[Boltzmann equation in r2SCAN] irarsite (IrAsS) [P213, No. 198], temperature: 300: mean lattice thermal conductivity at 300 K by the Boltzmann equation in r2SCAN = 35.59 W/(m K)
[Boltzmann equation in r2SCAN] Sr2UN3Br [P63/mmc, No. 194], temperature: 300: mean lattice thermal conductivity at 300 K by the Boltzmann equation in r2SCAN = 4.90 W/(m K), lattice thermal conductivity in r2SCAN at 300 K in the worst direction = 1.76 W/(m K), ratio of the lattice thermal conductivity in r2SCAN at 300 K in the best direction to that in the worst = 3.7, mean width of the phonons, as a share of their frequency, in r2SCAN at 300 K = 1.6 %, share of the lattice thermal conductivity that is tunnelling between modes at 300 K by the Boltzmann equation in r2SCAN = 2 %
[Boltzmann equation in r2SCAN] zircon-type YPO4, temperature: 300: mean lattice thermal conductivity at 300 K by the Boltzmann equation in r2SCAN = 17.26 W/(m K) [measured: thermal conductivity = 12.02 W/(m K) (polycrystal, 98% dense, 293 K, from thermal diffusivity and specific heat)]
[Boltzmann equation in r2SCAN] Li2ZnMo2N4 [R-3m, No. 166], temperature: 300: mean lattice thermal conductivity at 300 K by the Boltzmann equation in r2SCAN = 15.30 W/(m K), lattice thermal conductivity in r2SCAN at 300 K in the worst direction = 3.06 W/(m K), ratio of the lattice thermal conductivity in r2SCAN at 300 K in the best direction to that in the worst = 7.0, mean width of the phonons, as a share of their frequency, in r2SCAN at 300 K = 0.9 %, share of the lattice thermal conductivity that is tunnelling between modes at 300 K by the Boltzmann equation in r2SCAN = 1 %
[Boltzmann equation in r2SCAN] KBeSb [P-6m2, No. 187], temperature: 300, grain: 50: mean lattice thermal conductivity at 300 K by the Boltzmann equation in r2SCAN = 8.42 W/(m K), lattice thermal conductivity in its worst direction at 300 K by the Boltzmann equation in r2SCAN = 2.09 W/(m K), ratio of the best direction's lattice thermal conductivity to the worst's at 300 K by the Boltzmann equation in r2SCAN = 5.55, mean width of the phonons, as a share of their frequency, at 300 K by the Boltzmann equation in r2SCAN = 1.0 %, share of the lattice thermal conductivity that is tunnelling between modes at 300 K by the Boltzmann equation in r2SCAN = 0.0 %, lattice thermal conductivity in r2SCAN at 300 K in grains of 50 nm = 4.2 W/(m K)
[Boltzmann equation in r2SCAN] Ca6HgSI6Cl6 [R-3], temperature: 300: mean lattice thermal conductivity at 300 K by the Boltzmann equation in r2SCAN = 0.53 W/(m K)
[Boltzmann equation in r2SCAN] CaPdF4 [I4/mcm, No. 140]: mean lattice thermal conductivity at 300 K by the Boltzmann equation in r2SCAN = 6.10 W/(m K)
[Boltzmann equation in r2SCAN+D4] PtHf2Se4S2 [P3m1, No. 156], temperature: 300: mean lattice thermal conductivity at 300 K by the Boltzmann equation in r2SCAN = 16.03 W/(m K)
[Boltzmann equation in r2SCAN+rVV10] ZrBrCl [P-3m1], temperature: 300: mean lattice thermal conductivity at 300 K by the Boltzmann equation in r2SCAN = 17.48 W/(m K)
[Boltzmann equation in r2SCAN] Li2GeSe3 [Cmc21], temperature: 300: mean lattice thermal conductivity at 300 K by the Boltzmann equation in r2SCAN = 3.35 W/(m K)
[Boltzmann equation in r2SCAN+rVV10] CsHoS2 [P63/mmc], temperature: 300: mean lattice thermal conductivity at 300 K by the Boltzmann equation in r2SCAN = 4.23 W/(m K), lattice thermal conductivity in its worst direction at 300 K by the Boltzmann equation in r2SCAN = 2.80 W/(m K), ratio of the best direction's lattice thermal conductivity to the worst's at 300 K by the Boltzmann equation in r2SCAN = 1.76, mean width of the phonons, as a share of their frequency, in r2SCAN with dispersion forces at 300 K = 1.6 %, share of the lattice thermal conductivity that is tunnelling between modes in r2SCAN with dispersion forces at 300 K = 2 %
[Boltzmann equation in r2SCAN+rVV10] PdSeS [P212121, No. 19], temperature: 300: mean lattice thermal conductivity at 300 K by the Boltzmann equation in r2SCAN = 12.80 W/(m K), lattice thermal conductivity in its worst direction at 300 K by the Boltzmann equation in r2SCAN = 2.08 W/(m K), share of the lattice thermal conductivity that is tunnelling between modes at 300 K by the Boltzmann equation in r2SCAN = 1 %
[Boltzmann equation in r2SCAN] olivine-type Cd2GeO4 [Pnma, No. 62], temperature: 300: mean lattice thermal conductivity at 300 K by the Boltzmann equation in r2SCAN = 3.50 W/(m K), lattice thermal conductivity in r2SCAN at 300 K in the worst direction = 2.32 W/(m K), ratio of the lattice thermal conductivity in r2SCAN at 300 K in the best direction to that in the worst = 1.8, mean width of the phonons, as a share of their frequency, in r2SCAN at 300 K = 3.4 %, share of the lattice thermal conductivity that is tunnelling between modes at 300 K by the Boltzmann equation in r2SCAN = 10 %
[Boltzmann equation in r2SCAN+rVV10] CaZnAsF [P4/nmm], temperature: 300: mean lattice thermal conductivity at 300 K by the Boltzmann equation in r2SCAN = 4.18 W/(m K)
[Boltzmann equation in r2SCAN+rVV10] KBa4Bi3O [I4/mcm, No. 140]: mean lattice thermal conductivity at 300 K by the Boltzmann equation in r2SCAN = 1.00 W/(m K), lattice thermal conductivity in its worst direction at 300 K by the Boltzmann equation in r2SCAN = 0.99 W/(m K), ratio of the best direction's lattice thermal conductivity to the worst's at 300 K by the Boltzmann equation in r2SCAN = 1.05
[Boltzmann equation in r2SCAN] La4O5S [P-3m1, No. 164], temperature: 300: mean lattice thermal conductivity at 300 K by the Boltzmann equation in r2SCAN = 2.96 W/(m K)